fluorite ceria (ε_biax = -4.5% in the (110) plane) was studied in PBEsol, where its lowest Γ-point phonon frequency excluding acoustic modes (imaginary reported as negative) equals 283.2 cm⁻¹, its average electronic part of the relative permittivity equals 7.532 and its polarization-averaged long-wavelength refractive index equals 2.744. Experimentally, unstrained CeO2 (Fm-3m) has an electronic permittivity of 5.31 (single crystal, transmissivity and reflectivity) and a refractive index of 2.18 (at 550 nm).
Within r2SCAN, PoTe3Se8 in C2 (remark: doubtful: it includes the strain energy of another functional's geometry) is found to have a formation enthalpy of 0.0 eV per atom.
Within HSE06, TaNb5S6 in P-31m ((0001) plane strained biaxially by +3%, remaining dimensions unchanged) (remark: without LO-TO splitting) is found to have a highest phonon wavenumber at q = 0 (without LO–TO splitting) of 359 cm⁻¹.
Within PET-OMat-S+D3(BJ) (machine-learned potential), CaMgSe2 in R-3m is found to have an elastic tensor component C44 of 41.60 GPa, a Poisson's ratio (Hill) of 0.237, an isotropic aggregate V_P of 5.107 km/s, a shear sound speed (polycrystalline) of 2.997 km/s and a Debye temperature Θ_D from the average sound velocity of 350.2 K.
CaYGaSi in Amm2 was studied in PET-MAD-S 1.6 (machine-learned potential), where its K_0 equals 60 GPa.
Rb3WO3F3 in R3 (in the unit cell of K3WO3F3) was studied in r²SCAN+D3(BJ), where its lowest Γ-point phonon frequency excluding acoustic modes (imaginary reported as negative) equals 48.68 cm⁻¹, its average electronic part of the relative permittivity equals 2.589, its polarization-averaged long-wavelength refractive index equals 1.609 and its linear birefringence (e-ray index minus o-ray index) equals -0.065.
RbNaSe in P4/nmm was studied in GAM (remark: without LO-TO splitting), where its highest phonon wavenumber at q = 0 (without LO–TO splitting) equals 178 cm⁻¹.
Within HISS+SOC, Ba2LiO2Br in R-3m is found to have a computed lowest direct bandgap of 5.281 eV.
Within PBEsol, LaAuSb2 in P4/nmm (remark: without LO-TO splitting) is found to have a highest phonon wavenumber at q = 0 (without LO–TO splitting) of 159 cm⁻¹.
Within r2SCAN, Ruddlesden-Popper Sr3Fe2O6 in I4/mmm (remark: not the ground state) is found to have a length of lattice vector a of 3.893 Å, a c-axis length of 19.97 Å, a crystal density of 5.165 g/cc and an average distance from each atom to its closest neighbor of 2.090 Å.
Within HSE06, Cs2KMoBr6 in Fm-3m (in the unit cell of Cs2KMoCl6) is found to have an average distance from each atom to its closest neighbor of 2.844 Å and an average first-shell bond length around the Br site of 2.542 Å.
Within rVV10, CaClI in C2/m (under uniaxial strain of +3% in the [001] direction) is found to have a lowest Γ-point phonon frequency excluding acoustic modes (imaginary reported as negative) of 40.53 cm⁻¹.